Computed values

1. ordered Mg0.25Hg0.75O (P3m1): r²SCAN+D4 volume 15.7 Å3/atom
2. PbSi3Sn4 (Cm): vdW-DF-C09 volume 30.2 Å3/atom
3. BeTe (F-43m): PET-OMat-S (machine-learned potential) volume 22.7 Å3/atom
4. VGe2Sb (R3m): PBEsol volume 19.1 Å3/atom
5. ordered Zr0.5Ti0.5Si2 (F222): MACE-MPA-0 (machine-learned potential) volume 15.3 Å3/atom
6. GeBi2Te4 (R-3m): rev-vdW-DF2 volume 32.4 Å3/atom [observed: volume 29.61 Å³/atom (diffraction)]
7. CoBe (Pm-3m): PET-OMat-S (machine-learned potential) volume 8.7 Å3/atom [observed: volume 8.85 Å³/atom (diffraction)]
8. ordered ScAs0.25P0.75 (Pm-3m): LDA volume 18.0 Å3/atom
9. ordered PdSi0.75Ge0.25 (R3): PET-OMAD-S (machine-learned potential) volume 14.3 Å3/atom
10. PbTbMg (F-43m): PBEsol volume 27.9 Å3/atom
11. BaCaZrHfO6 (F-43m): PBEsol volume 14.0 Å3/atom
12. Si3GeCSn (Cm): PBE volume 19.3 Å3/atom
13. tantalum arsenide (TaAs) (I4_1md): PBEsol volume 17.1 Å3/atom
14. PtSmSi3 (Fmm2): PBE (remark: doubtful: the pseudopotential, basis or grid may have caused an error) volume 18.0 Å3/atom
15. ordered Si0.5Ge0.25Sn0.25 (P3m1): PBEsol volume 24.0 Å3/atom
16. BaFe2S3 (Cmcm): PBE (remark: doubtful) volume 20.2 Å3/atom [observed: volume 21.70 Å³/atom (diffraction)]
17. magnesium metastannate (MgSnO3) (R32): SevenNet-0 (machine-learned potential) volume 11.7 Å3/atom
18. ordered Si1.5Ge0.5C (Imm2): PET-OMAD-S (machine-learned potential) volume 13.1 Å3/atom
19. PdPtSbI (P3m1): PBE volume 23.1 Å3/atom
20. L10 CoPt (P4/mmm): MEAM (force field) volume 13.5 Å3/atom [observed: volume 13.34 Å³/atom (diffraction)]
21. Nb3GaAl2N8 (Pm): SevenNet-l3i5 (machine-learned potential) volume 14.6 Å3/atom
22. CdPt2Sr2 (Immm): PBEsol volume 24.2 Å3/atom [observed: volume 24.86 Å³/atom (293 K, diffraction)]
23. Te5Se (C2): PBEsol volume 30.7 Å3/atom
24. Sb2InGaSe4Te2 (Cm): LDA volume 25.8 Å3/atom
25. VAsO5 (Pmn21): MACE-MPA-0+D3(BJ) (machine-learned potential) volume 13.1 Å3/atom [observed: VAsO5 (P21/c): volume 11.92 Å³/atom (298 K, diffraction)]
26. GaYO3 (R3c): PBE volume 11.7 Å3/atom
27. GaSc2Y3N6 (P2/m): PBEsol volume 12.7 Å3/atom
28. V2WC3 (P-62c): PBEsol volume 9.5 Å3/atom
29. ZnHgSeTe (P3m1): LDA volume 27.9 Å3/atom
30. antimony tribromide (SbBr3) (C2/m): PBE+D3(BJ) volume 33.9 Å3/atom [observed: SbBr3 (P212121): volume 34.39 Å³/atom (diffraction)]
31. MnNb (R-3m): MACE-MPA-0 (machine-learned potential) volume 15.2 Å3/atom
32. InSbTe3 (R3m): PBE+D3(BJ) volume 30.8 Å3/atom